Simulation summary

Sr₇H₁₂Br₂ (P6̄), I-for-Br substitution (15-fold site), site fraction 1/6
functional: PBEsol
calculated widest DOS gap near the Fermi level EF: 3.523 eV
calculated gap between the highest occupied and lowest unoccupied levels: 3.523 eV

triclinic CuWO₄ (P1̄), Fe-for-Cu substitution, site fraction 1/4
functional: r²SCAN+rVV10
remark: not the ground state
calculated widest DOS gap near the Fermi level EF: 0.352 eV
calculated gap between the highest occupied and lowest unoccupied levels: 0.000 eV
expt.: undoped CuWO4 (triclinic, wolframite-related, P-1): band gap = 2.3 eV (300 K, optical absorption)

SrRhO6At (P312), neutral Sr interstitial, 27-atom cell
functional: HSE06
calculated widest DOS gap near the Fermi level EF: 1.839 eV
calculated gap between the highest occupied and lowest unoccupied levels: 0.000 eV

4H-SnS₂, Be-for-Sn substitution, site fraction 1/8
functional: LDA
calculated widest DOS gap near the Fermi level EF: 0.926 eV
calculated gap between the highest occupied and lowest unoccupied levels: 0.926 eV
expt.: undoped SnS2 (4-layer polytype, P63mc): band gap = 2.22 eV (optical absorption)

Al₆AsSb₅ (Pmm2)
functional: DD-RSH-CAM
calculated widest DOS gap near the Fermi level EF: 1.522 eV
calculated gap between the highest occupied and lowest unoccupied levels: 1.522 eV

Cd₇Se₂Te₅ (R3m), neutral H in an interstitial position, 42-atom supercell
functional: r²SCAN+D3(BJ)-ATM
remark: doubtful: the moment doesn't fit the electron count, so bands are partly filled on this k-mesh
calculated widest DOS gap near the Fermi level EF: 0.471 eV
calculated gap between the highest occupied and lowest unoccupied levels: 0.000 eV
expt.: Cd7Se2Te5 (alloy, F-43m): band gap = 1.39 eV (film, 295 K, band-edge)

α-PbO2-type GeO₂ (Pbcn), Be-for-Ge substitution, site fraction 1/16
functional: HSE06
calculated widest DOS gap near the Fermi level EF: 2.077 eV
total spin moment ms of the cell: 2 μ_B
maximum spin magnetic moment on a single atom: 0.476 μ_B
expt.: undoped GeO2 (rutile, P42/mnm): band gap = 4.68 eV

H₂MnOCl₂ (Pnma), N-for-O substitution, site fraction 1/8
functional: PBEsol
calculated widest DOS gap near the Fermi level EF: 0.839 eV
calculated gap between the highest occupied and lowest unoccupied levels: 0.839 eV

CaMnSi2O6 (C2/c)
functional: HSE06
remark: not the ground state
calculated widest DOS gap near the Fermi level EF: 4.412 eV
calculated gap between the highest occupied and lowest unoccupied levels: 4.412 eV
maximum spin magnetic moment on a single atom: 4.408 μ_B

Bi₂Se₃O₁₀ (C2/c)
functional: HSE06
calculated widest DOS gap near the Fermi level EF: 5.108 eV
calculated gap between the highest occupied and lowest unoccupied levels: 5.108 eV

MgBeSn₂As₄ (I4̄), Sr-for-Mg substitution, site fraction 1/4
functional: r²SCANh
calculated widest DOS gap near the Fermi level EF: 1.123 eV
calculated gap between the highest occupied and lowest unoccupied levels: 1.123 eV

W₃MoS₆Se₂ (P6̄m2), neutral vacancy on the W sublattice (next to 6 S), 36-atom supercell
functional: HSEsol
calculated widest DOS gap near the Fermi level EF: 0.843 eV
calculated gap between the highest occupied and lowest unoccupied levels: 0.843 eV

MgLa₂SiO₆ (R3̄)
functional: CAM-B3LYP
calculated widest DOS gap near the Fermi level EF: 8.758 eV
calculated gap between the highest occupied and lowest unoccupied levels: 8.758 eV

perovskite LaScO₃, Cd-for-Sc substitution, site fraction 1/8
functional: r²SCAN50
calculated widest DOS gap near the Fermi level EF: 5.179 eV
calculated gap between the highest occupied and lowest unoccupied levels: 3.140 eV
total spin moment ms of the cell: 1 μ_B
maximum spin magnetic moment on a single atom: 0.266 μ_B
expt.: undoped LaScO3 (Pnma): band gap = 6.0 eV (onset of optical conductivity)

wolframite-type GaNbO₄, Mo-for-Nb substitution, site fraction 1/8
functional: HISS
remark: doubtful
calculated widest DOS gap near the Fermi level EF: 2.933 eV

HfTeH₂ (R3m), neutral vacancy on the H sublattice (site 1 of 2), 64-atom supercell
functional: LAK
calculated widest DOS gap near the Fermi level EF: 0.884 eV
calculated gap between the highest occupied and lowest unoccupied levels: 0.000 eV